Simulation summary

- FeCoSi<sub>4</sub> (space group No. 166), point defect Al<sub>Fe</sub>, 1 out of 4: DFT-PBE cell parameter a 3.839 angstrom, c lattice constant 18.82 angstrom, average nearest-neighbor distance at the 8-coordinate dopant site 2.521 angstrom, relative change in volume per atom 3.318 %
- MnNiP (space group No. 189), point defect Cu<sub>Ni</sub>, doped with 11.1% copper: DFT-PBEsol (remark: doubtful: the average over energy may be far from the value at the Fermi level itself, and can even change the other way) spin polarisation near the Fermi level -46.75 %
- LaAgAl<sub>3</sub> (space group No. 107), point defect Sn<sub>Al</sub> (5-fold site), 1 out of 27: DFT-r2SCAN D(E) averaged from about 0.4 eV below to about 0.4 eV above E<sub>F</sub> 0.276 states/eV per atom
- Ba<sub>3</sub>Zr<sub>2</sub>SnO<sub>9</sub> (space group No. 65): DFT-PBE (remark: doubtful) direction-averaged hole mass m<sub>h</sub> (harmonic mean) 1.175 m₀
- yttrium orthoaluminate(11-20) (space group No. 167), 10.5 Å thin film: DFT-HSE06 ionization energy 7.65 eV
- ZrSnSSe3 (space group Cm): PET-MAD-S 1.6+D3(BJ) (machine-learned potential) bulk modulus B<sub>0</sub> 33 GPa
- rock-salt AlAs (space group Fm-3m), (001) surface, 13.1 Å film: LDA (VWN) (remark: doubtful) D(E) averaged from about 0.2 eV below to about 0.2 eV above E<sub>F</sub> 0.416 states/eV per atom
- GeSb2Se2Te2 (space group R3m): vdW-DF-cx (remark: doubtful: the gap is so narrow that the bands may be crossed or inverted) calculated direct gap E<sub>g</sub>,dir 0.145 eV
- Zr3Ga2 (space group P4/mbm): PET-OMat-S (machine-learned potential) mean atomic volume 20.1 Å³/atom [measured: volume = 19.94 Å³/atom (diffraction)]
- BaSrZr<sub>2</sub>O<sub>6</sub> (space group No. 123): DFT-r2SCAN mean atomic volume 14.6 Å³/atom
- rhombohedral LAO, point defect Zr<sub>La</sub>, 1 out of 8: SevenNet-l3i5 (machine-learned potential) substitution energy E<sub>sub</sub> 2.95 eV
- LaLuAl2O6 (space group R3): DFT-PBE Hill shear modulus 104.0 GPa, Young's modulus E in the Hill approximation 257.9 GPa, maximum phonon frequency at Γ (simulation cell) 717.6 1/cm, mixing enthalpy with respect to R3c LuAlO<sub>3</sub> and R3c LaAlO<sub>3</sub> 25.77 meV per atom, Poisson's ratio (Hill) 0.240, longitudinal sound velocity v<sub>l</sub> (polycrystalline) 6.525 km/s
- nickel(001), 15.8 Å thin film: WC net magnetization 0.66 μB per atom
- TiNb<sub>2</sub>TaC<sub>4</sub> (space group No. 10), neutral point defect V<sub>Ti</sub>, 32-atom supercell: r²SCAN+D3(BJ)-ATM+SOC D(E) averaged from about 0.4 eV below to about 0.4 eV above E<sub>F</sub> 0.271 states/eV per atom
- TiC<sub>2</sub>O<sub>6</sub> (space group No. 21): LDA+U conduction-band effective mass 2.09 m₀
- TaFe2 (space group Fd-3m): DFT-PBEsol cell parameter a 6.707 angstrom
- Fe<sub>2</sub>PtNi(110) (space group No. 47), 8.5 Å thin film: DFT-PBEsol average nearest-neighbor distance 2.471 angstrom, vertical distance between the film's topmost and bottommost nuclei 6.393 angstrom, separation of the closest pair of atoms 2.422 angstrom
- W2MoS4Se2 (space group Cm): PET-OMat-S+D3(BJ) (machine-learned potential) softest optical mode frequency at q = 0 (negative if unstable) 100.9 1/cm
- ordered Ge<sub>0.75</sub>Si<sub>0.25</sub>O<sub>2</sub> (space group No. 10), neutral point defect Si<sub>Ge</sub> (site 1 of 2), 48-atom supercell, referenced to the pure elements: PET-OMat-S+D3(BJ) (machine-learned potential) defect formation enthalpy ΔH<sub>f</sub> -2.87 eV
- ordered PtGe<sub>0.25</sub>Si<sub>0.75</sub> (space group No. 31): DFT (LDA) D(E) averaged from about 0.4 eV below to about 0.4 eV above E<sub>F</sub> 0.258 states/eV per atom
- TiSeTe (space group No. 156), isolated sheet, N = 3 layers: DFT (LDA) cleavage energy E<sub>cl</sub> 0.28 J/m^2
- ordered Sn<sub>0.5</sub>Ge<sub>0.5</sub>Se<sub>2</sub> (space group No. 10): r²SCAN+D3(BJ) ΔE<sub>f</sub> -0.29 eV per atom
- rutile VO2 (space group P42/mnm), (100) surface, 9.1 Å film: DFT-PBEsol WF 5.69 eV [measured: VO2 (P21/c): work function = 4.81 eV]
- GeBi2Sb2S7 (space group P3m1), neutral H interstitial, 36-atom cell: r²SCAN+rVV10 (remark: doubtful: the moment doesn't fit the electron count, so bands are partly filled on this k-mesh) calculated largest energy gap near the Fermi level 0.565 eV, calculated occupied-unoccupied gap 0.000 eV